Calculated properties

body-centered cubic elemental tantalum was studied in DFT (PBEsol), where its incompressibility equals 207 GPa. In the lab, it shows a bulk modulus of 200 GPa (300 K). Within DFT (PBE), Ni$_{4}$GeSi$_{3}$ (Pm) ((001) plane strained biaxially by +3%, remaining dimensions unchanged) is found to have a computed band gap of 0.00 eV. Within PET-MAD-S 1.6+D3(BJ) (machine-learned potential), Zn$_{4}$S$_{2}$SeTe (P3m1) (ordered, space group P3m1, 40% unlike pairs) is found to have an atomic volume of 22.1 A^3/atom. GeSi$_{2}$N$_{4}$ (P2$_{1}$/m) (+1% biaxial strain parallel to (010)) was studied in DFT (PBEsol), where its maximum first-shell bond length around silicon equals 1.758 Å. Within rev-vdW-DF2, Ge$_{2}$SiC (P-6m2) (at 1.5 GPa) is found to have an atomic volume of 20.1 A^3/atom. hexagonal diamond elemental tin was studied in DFT (PBE), where its C$_{44}$ equals 17.75 GPa. Within DFT (PBEsol), a 2D sheet of VHfSe$_{4}$ (biaxially strained in plane by +4%) is found to have a density of states N(E) averaged over approximately E$_{F}$ ± 0.2 eV of 0.547 states/eV per atom, a spin polarization around the Fermi energy of 86.49 %, a maximum spin magnetic moment on a single atom of 1.208 Bohr magnetons, an E(ε) − E(0) of 26.62 meV/atom and an avg. in-plane σ$_{2D}$ (tension > 0) of 2.763 N/m. Within DFT-LDA, LiZnP (F-43m) (+0.5% uniaxial strain along [001]) is found to have an atomic volume of 14.8 A^3/atom. Experiment gives unstrained LiZnP (F-43m) a volume of 16.08 Å³/atom (diffraction). Sn$_{4}$SSe$_{3}$ (Imma) was studied in DFT-LDA, where its formation energy equals -0.45 eV/atom. MoWS$_{4}$ (P-6m2) (+1.2% biaxial strain parallel to (0001)) was studied in PBE+D3(BJ), where its atomic volume equals 17.7 A^3/atom. Zn$_{2}$CdMgO$_{4}$ (P3m1) (ordered, space group P3m1, 30% unlike pairs) was studied in HSE06@PBE, where its computed band gap equals 1.97 eV. Within DFT (PBEsol), a 2D sheet of InSbTe$_{3}$ (biaxially strained in plane by -0.75%) (remark: doubtful) is found to have a VBM depth below vacuum of 4.75 eV. rock-salt vanadium(IV) carbide (Fm-3m) (-1.6% biaxial strain parallel to (001)) was studied in DFT (PBEsol) (remark: without LO-TO splitting), where its highest Γ-point phonon frequency equals 621 1/cm. GaCuMnCr (P4mm) (at 12 GPa) was studied in CHGNet 0.3.0 (machine-learned potential), where its atomic volume equals 12.0 A^3/atom. Within rSCAN, wurtzite mercury(II) sulfide is found to have an atomic volume of 26.3 A^3/atom. Experiment gives HgS (F-43m) a volume of 25.05 Å³/atom (diffraction). Within PBE0@PBE, Mg3SSe2 (P3m1) is found to have a computed direct gap E$_{g}$,dir of 4.211 eV. Within PET-OMat-S (machine-learned potential), SiGe (P3m1) (uniaxial strain ε = +2.4% along [11-20]) is found to have a lowest zone-centre optic mode frequency (negative when imaginary) of 57.35 1/cm. scandium orthoaluminate (ScAlO$_{3}$) (C2/c) was studied in DFT (PBE), where its directional harmonic mean hole mass ⟨1/m$_{h}$*⟩⁻¹ equals 0.937 m0. TiZrBa$_{2}$O$_{6}$ (P4/mmm) (uniaxial strain ε = +0.75% along [110]) was studied in DFT (PBEsol), where its E(ε) − E(0) equals 0.579 meV/atom and its uniaxial stress (+ tensile, − compressive) equals 1.918 GPa. SmRuSi (P4/nmm) (+1.6% biaxial strain in the (001) plane) was studied in DFT (PBEsol), where its computed band gap equals 0.00 eV. NaCuCl2 (P4/mmm) was studied in r²SCAN+D3(BJ), where its atomic volume equals 18.3 A^3/atom. BaCoF4 (Cmc21) was studied in PBE+U, where its maximum spin magnetic moment on a single atom equals 2.780 Bohr magnetons. Measurements on BaCoF4 (Cmc21) find an ordered moment of 3.4 μB (for Co, 4.7 K). TaSiC2 (Pm) (-0.75% uniaxial strain along [001]) was studied in CHGNet 0.3.0 (machine-learned potential), where its E(ε) − E(0) equals 0.074 meV/atom and its uniaxial stress (+ tensile, − compressive) equals -0.507 GPa. Within r²SCAN+D3(BJ), Ga$_{4}$SeS$_{3}$ (P3m1) (remark: doubtful: it includes the strain energy of another functional's geometry) is found to have a formation energy of -0.79 eV/atom.